Calculated properties

Calculations on Cu2PtFe (P4mm) with r2SCAN+rVV10 yield a mean atomic volume of 12.6 Å3/atom.
With DFT-r2SCAN, we obtain for Ga4As3Sb (R3m) a lowest optical phonon frequency at Γ (imaginary shown as negative) of 44.23 cm^-1.
Calculations on Be2Mg3Se5 (R3m) with DD-r2SCANH yield a computed band-gap energy of 4.49 eV.
With r2SCAN+D3(BJ), we obtain for TiIn2CaO6 (R3) (remark: doubtful) a harmonic mean of the directional hole effective masses of 3.903 m0.
With BEEF-vdW, we obtain for PbCs2Cl2At2 (I4/mmm) (under 6 GPa) a lowest optical phonon frequency at Γ (imaginary shown as negative) of 20.81 cm^-1.
With DFT-PBEsol, we obtain for HgRb2GeSe4 (I-42m) a harmonic mean of the directional hole effective masses of 0.627 m0, a G_H of 9.93 GPa, a Young's modulus (Voigt–Reuss–Hill average) of 25.84 GPa, a C11 of 36.60 GPa and a C12 of 12.40 GPa.
Calculations on FeMn2Ge (P4/mmm) with DFT-PBEsol yield a mass density of 8.508 g/cm^3, a mean nearest-neighbor separation of 2.533 angstrom, an a-axis length of 3.625 angstrom, a cell parameter along the c axis of 3.540 angstrom and a Ge-site bond length averaged over the 14 nearest neighbours of 2.686 angstrom.
Calculations on V2Ru3Ir3 (P-6m2) with r2SCAN+SOC yield a heat of formation of -0.36 eV per atom.
Calculations on Be2HgMgTe4 (P3m1) with PET-MAD-S 1.6 (machine-learned potential) yield a heat of formation of -0.47 eV per atom.
With DFT-PBEsol, we obtain for Al4CdRu3 (Pmmm) a mean atomic volume of 14.0 Å3/atom.
With DFT-r2SCAN, we obtain for Bi2FeBa3O9 (P-3m1) (under 1.5 GPa) a volumetric change of -1.085 %.
With vdW-DF2, we obtain for Zn2CdMgSe4 (I-42m) an electron band mass of 0.08 m0.
With r2SCAN+D4, we obtain for NaK3Cs2H4Br2 (Amm2) a lowest optical phonon frequency at Γ (imaginary shown as negative) of 35.37 cm^-1, a direction-averaged optical dielectric constant of 2.409 and a directionally averaged long-wavelength refractive index of 1.552.
With DFT-r2SCAN, we obtain for AgMgCl3 (P-31m) (+1.2% biaxial strain parallel to (11-20)) a strain energy of 0.790 meV atom⁻¹ and an average in-plane stress (tensile positive) of 0.451 GPa.
With optB88-vdW, we obtain for Ti2CuGe (P4/mmm) (+0.5% biaxial strain in the (001) plane) a D(E) averaged from about 0.2 eV below to about 0.2 eV above E_F of 1.010 states/eV per atom, a ⟨v_F⟩ of 2.485 10⁵ m/s, a strain energy of 0.222 meV atom⁻¹ and an average in-plane stress (tensile positive) of 0.510 GPa.
Calculations on AgAs (P-3m1) with rMS-RPBEl yield a heat of formation of 0.17 eV per atom.
With DFT-HSE06, we obtain for CrMoWC3 (P-6) a D(E) averaged from about 0.2 eV below to about 0.2 eV above E_F of 0.154 states/eV per atom.
Calculations on Pb2Si3Ge5 (R3m) with PET-OMat-S (machine-learned potential) yield a C44 of 16.49 GPa, a Poisson's ratio ν_H in the Hill approximation of 0.310, a longitudinal sound speed in the polycrystalline material of 3.759 km/s, a v_t (polycrystal) of 1.973 km/s and a Θ_D (elastic) of 221.5 K.
Measurements on Cu2ZnI4 (I-42m) find a band gap of 3.1 eV (film, optical absorption). Calculations on Cu2ZnI4 (I-42m) (+2% uniaxial strain along [100], other dimensions held) with evGW@r2SCAN yield a computed band-gap energy of 3.47 eV.
Calculations on GaInSSe (Pmn2_1) with vdW-DF2 (remark: doubtful: it relaxed to a cell whose proportions differ from the given one's by over 8%) yield a computed band-gap energy of 1.06 eV.
With DFT-r2SCAN, we obtain for Cs2CaBr2I2 (I4/mmm) a heat of formation of -2.17 eV per atom.
Calculations on MoTiZrN3 (P312) with PET-OMat-S (machine-learned potential) yield a lowest optical phonon frequency at Γ (imaginary shown as negative) of 129.9 cm^-1.
With PET-MAD-S 1.6 (machine-learned potential), we obtain for Ba2SrCa (Cmm2) a lowest optical phonon frequency at Γ (imaginary shown as negative) of 24.24 cm^-1.
Calculations on Ta6Te3S (Amm2) (uniaxial [010] strain of -2%) with rVV10 (remark: without LO-TO splitting) yield an ω_max(Γ) of 284 cm^-1.